Task: estimate the PBEsol result for AgSc5S8 [F-43m, No. 216] (+0.5% isotropic strain within the (111) plane).
Answer: energy relative to the unstrained cell 0.322 meV/atom and mean in-plane stress, positive in tension 0.550 GPa

Task: estimate the PET-OMat-S (machine-learned potential) result for Tl2LaNaI6 [R3, No. 146].
Answer: bulk modulus 11 GPa

Task: estimate the PBEsol result for Pt3Fe4Mn [Pm, No. 6] (+2% isotropic strain within the (001) plane).
Answer: volume 13 Å³ per atom

Q: What does MACE-MPA-0 (machine-learned potential) give for LaSeI [Pnma, No. 62] (remark: doubtful: the result may have an error that comes from the set-up or the analysis)?
A: The volume is 45 Å³ per atom.

Task: estimate the HSE06 result for LiPtNiGa [F-43m].
Answer: energy of formation -0.6 eV per atom

Q: What does HSE06 give for Ga3AlBAs5 [R3m]?
A: The computed smallest direct gap is 0.811 eV.

Q: What does r2SCAN give for Mg3GeZn3O7 [R3m, No. 160]?
A: The density is 4.348 g/cm³, the mean distance to the nearest neighbour is 1.984 Å, the lattice constant a is 3.236 Å, the lattice constant c is 57.34 Å and the mean distance from the Ge site to its 4 nearest neighbours is 2.200 Å.

Q: What does PET-OMat-S (machine-learned potential) give for WNb11 [Cmmm, No. 65]?
A: The volume is 18 Å³ per atom.

Q: What does HSE06 give for AlScRb2F4Cl4 [I4/mmm, No. 139]?
A: The computed band gap is 6.1 eV.

Q: What does MACE-MPA-0 (machine-learned potential) give for hexagonal Gd2O3 (+0.5% isotropic strain within the (10-10) plane)?
A: The volume is 14 Å³ per atom.
As measured, unstrained Gd2O3 (Ia-3) has a volume of 15.70 Å³/atom (diffraction).

Task: estimate the HSE06 result for BN [P-6m2, No. 187] (ε = +3% along [1-100], all other strain components zero).
Answer: computed band gap 5.5 eV
Experiment gives unstrained BN (P-6m2) an optical gap of 6.04 eV (deep-UV cryogenic micro-photoluminescence of the exciton).

Q: What does HSE06 give for KCsTeSe [P3m1, No. 156] (at the lattice parameters of CsRbTeSe)?
A: The mean distance to the nearest neighbour is 3.130 Å and the mean distance from the K site to its 6 nearest neighbours is 3.572 Å.

Task: estimate the PET-OMat-S (machine-learned potential) result for Be2Hg2MgS5 [I-4m2, No. 119].
Answer: volume 21 Å³ per atom

Task: estimate the HSE06+D3 result for C8H8N18O8 [P-1, No. 2].
Answer: computed band gap 3.0 eV

Task: estimate the HSE03 result for Ni2N [Pbcn, No. 60].
Answer: volume 9 Å³ per atom

Task: estimate the PBEsol result for MgLaLuO4 [Aem2].
Answer: volume 13 Å³ per atom